| compound | space group | case | method | remark | result | experiment |
|---|---|---|---|---|---|---|
| Mg<sub>2</sub>Cd<sub>2</sub>Se<sub>3</sub>Te | C2 | point defect Sb<sub>Se</sub> (site 2 of 2), 1 out of 12 | BEEF-vdW | doubtful | calculated largest gap near E<sub>F</sub> 0.986 eV | - |
| SrPdSn | P-62m | - | r2SCAN | - | volume per atom 24.5 Å³/atom | - |
| MgZnS<sub>2</sub> | Pna2<sub>1</sub> | point defect Zn<sub>Mg</sub><sup>×</sup>, 32-atom host supercell, chemical potentials taken from the elemental phases | LDA | - | formation enthalpy 1.02 eV | - |
| Y2Rh5P2 | P4/mmm | Te substituting for P, 1 in 8 | r2SCAN | - | density of states within about 0.4 eV of the Fermi energy 0.444 states/eV per atom | - |
| AgAlS2 | Pna21 | (010) surface, 15.7 Å film | HSE06 | - | surface energy γ 0.47 J m-2 | - |
| Mg2Mo3O8 | P63mc | Mn substituting for Mg (4-fold site), 1 in 4 | AM05 | - | net μ<sub>spin</sub> per cell 5.001 μ_B | - |
| TiV2Sn | P42/mmc | - | HSE06 | - | formation energy per atom -0.15 eV atom⁻¹ | - |
| Ti2PdSi2 | P4/mbm | - | MACE-MPA-0 (machine-learned potential) | - | bulk modulus B<sub>0</sub> 146 GPa | - |
| RbCoBiCl<sub>6</sub>(11-20) | P312 | thickness t = 6.7 Å | HISS | - | calculated energy gap 5.02 eV | - |
| Ca3Zn4 | C2/m | In substituting for Zn (8-fold site), 1 in 20 | PET-OMat-S (machine-learned potential) | - | substitutional energy -0.26 eV | - |
| CdZnS2 | I-4m2 | - | DD-RSH-CAM | - | calculated largest gap near E<sub>F</sub> 3.090 eV; calculated gap between the highest occupied and lowest unoccupied levels 3.090 eV | - |
| Sr<sub>2</sub>OPo(001) | P4/nmm | thickness t = 9.5 Å | PBEsol | - | electron affinity (EA) 2.24 eV | - |
| In<sub>2</sub>CrO<sub>6</sub> | I-42m | - | r2SCAN | - | median photon energy hν for optical transitions 5.391 eV | - |
| Ti<sub>3</sub>Mo<sub>2</sub>Co | P4/mmm | - | optB88-vdW | - | density of states within about 0.4 eV of the Fermi energy 1.126 states/eV per atom; spin polarization P close to the Fermi level -0.74 %; max. atomic spin moment m<sub>s</sub> 0.365 μ_B | - |
| VNi6In | P4/mmm | neutral Ni-on-V antisite, 32-atom cell | PBEsol | - | density of states within about 0.4 eV of the Fermi energy 1.009 states/eV per atom; spin polarization P close to the Fermi level -11.12 %; net μ<sub>spin</sub> per cell 2.066 μ_B; max. atomic spin moment m<sub>s</sub> 0.553 μ_B | - |
| InS | Pnnm | - | HSE06 | - | calculated largest gap near E<sub>F</sub> 2.191 eV; calculated gap between the highest occupied and lowest unoccupied levels 2.191 eV | band gap = 2.07 eV (β, orthorhombic, indirect) |
| UPb<sub>2</sub>TeO<sub>8</sub> | P2<sub>1</sub>/c | - | PBEsol | - | volume per atom 14.8 Å³/atom | volume = 14.77 Å³/atom (296 K, diffraction) |
| La2YNi2B2N3 | I4/mmm | (100) surface, 7.3 Å film | r2SCAN | - | E<sub>vac</sub> − E<sub>F</sub> 2.72 eV | - |
| SrLaPt<sub>2</sub>P<sub>2</sub> | P6<sub>3</sub>/mmc | point defect O<sub>i</sub><sup>×</sup>, 36-atom host supercell, chemical potentials taken from the elemental phases | MS0 | doubtful: it includes the strain energy of another functional's geometry | formation enthalpy -2.86 eV | - |
| LiLa<sub>3</sub>Ti<sub>4</sub>O<sub>12</sub> | Cm | - | r2SCAN | - | density of states within about 0.4 eV of the Fermi energy 0.321 states/eV per atom | - |
| GaAlNP(11-20) | P3m1 | thickness t = 7.0 Å | r2SCAN | doubtful: it includes the strain energy of another functional's geometry | surface energy γ 0.51 J m-2 | - |
| Zr<sub>2</sub>Ta<sub>3</sub>C<sub>5</sub> | R-3m | - | r2SCAN | - | formation energy per atom -0.91 eV atom⁻¹ | - |
| K<sub>2</sub>CdSnS<sub>4</sub>(001) | I-42m | thickness t = 13.4 Å | r2SCAN+D3(BJ) | - | surface energy γ 0.98 J m-2 | - |
| SiSn | Fmmm | point defect H<sub>i</sub><sup>×</sup>, supercell of 32 atoms, under tin-rich conditions | HSE06 | doubtful: it includes the strain energy of another functional's geometry | formation enthalpy 0.87 eV | - |